DFT results

| formula | space group | theory | remark | computed Eg [eV] | measured |
|---|---|---|---|---|---|
| ZnTiSb2O6 | P-1 | r2SCAN+rVV10 | - | 2.62 | - |
| La4SbO4I | Cmmm | DD-r2SCANH with spin-orbit coupling | - | 2.49 | - |
| La2MoO6 | P2_1/c | r²SCAN | - | 2.43 | La2MoO6 (I-42m): band gap = 3.65 eV (powder, absorption edge from reflection spectrum) |
| Mg7Zn2Fe21O39N | Cm | r²SCAN | - | 0.49 | - |
| La4CoFeTi2Ge2N6 | P-4m2 | PBEsol | - | 0.00 | - |
| Sc2GeS5 | Pmm2 | r2SCAN+rVV10 | - | 1.45 | - |
| MgNiAl5 | I4/mmm | r²SCAN | - | 0.00 | - |
| BaSb2O6 | P-31m | r2SCAN+rVV10 | - | 3.79 | - |
| Ta3AgSi | P4bm | r²SCAN | - | 0.00 | - |
| MgCo8Ru3 | P-3m1 | PBEsol | - | 0.00 | - |
| Hg2GeSe4 | Fd-3m | r2SCAN+rVV10 | - | 0.00 | Hg2GeSe4 (low-temperature tetragonal, I-4): band gap = 1.17 eV |
| Mg3CrN4 | Pmn2_1 | r²SCAN | - | 2.03 | - |
| Be2AlO2N | P-3m1 | r²SCAN | - | 5.72 | - |
| SrCaTi2O6 | Cmcm | r²SCAN | - | 2.49 | - |
| SmCuZnAs2 | P3m1 | r2SCAN+U | 4f levels left out; without spin-orbit coupling | 0.15 | - |
| Fe16Al6GeO32 | P1 | HSE06 | - | 1.10 | - |